Formula & Space group & Case & Theory & V/N [Å^3/atom] & measured \\
\hline
Pb2ThO4 & P42/mbc & - & r²SCAN+U & 21.9 & - \\
Tm3BO6 & Cmc21 & - & DFT-r2SCAN & 11.5 & - \\
tetragonal Au1 Cs2 In6 & I4/mmm & - & r²SCAN+rVV10 & 32.6 & - \\
tetragonal Al4 Cu1 Na2 Ni1 Si2 & I4/mmm & - & DFT-r2SCAN & 17.0 & - \\
tetragonal Ca1 Ga2 Ni2 Sm1 & P4mm & - & DFT-r2SCAN & 19.6 & - \\
L12 ScPt3 & Pm-3m & no spin & DFT-r2SCAN & 15.7 & ScPt3 (Pm-3m): volume 15.50 Å³/atom (diffraction) \\
Zn4Sb2Te3 & P-4m2 & - & r²SCAN+rVV10 & 29.8 & - \\
Ga2C4H12Te2IBr & P1 & - & DFT-r2SCAN & 16.3 & - \\
monoclinic Mg12 O48 Se1 W11 & C2 & - & r²SCANh & 10.8 & - \\
tetragonal Be1 Cd2 Mg1 Te4 & I-4 & - & DFT-PBEsol & 30.4 & - \\
MoN & Pm-3m & - & DFT-r2SCAN & 11.4 & MoN (P63mc): volume 10.01 Å³/atom (diffraction) \\
monoclinic Cu1 Ni1 O7 P2 & C2 & - & r²SCAN+U & 10.6 & - \\